[r²SCAN] half-Heusler TiIrSn: flat-surface solar absorptance = 52 %, plasmonic figure of merit −ε′/ε″ at 633 nm = 0.00, reflectance (633 nm) = 56 %, light transmittance τv of a layer of thickness 10 nm under daylight illumination = 15 %, reflectance contrast between polarisations at 633 nm = 0 points, ωp,mid/ωp,max (principal values) = 1
[PBEsol with the coupling to phonons] TiAl3-type TaGa3: γ = 2.07 mJ/(mol K²)
[r²SCAN] PaCoRuSi2 in No. 119: volume = 15.5 Å3/atom
[HSE] gallium selenide (GaSe) in No. 160: calculated bandgap = 2.28 eV; vs experimental value: band gap 2.0 eV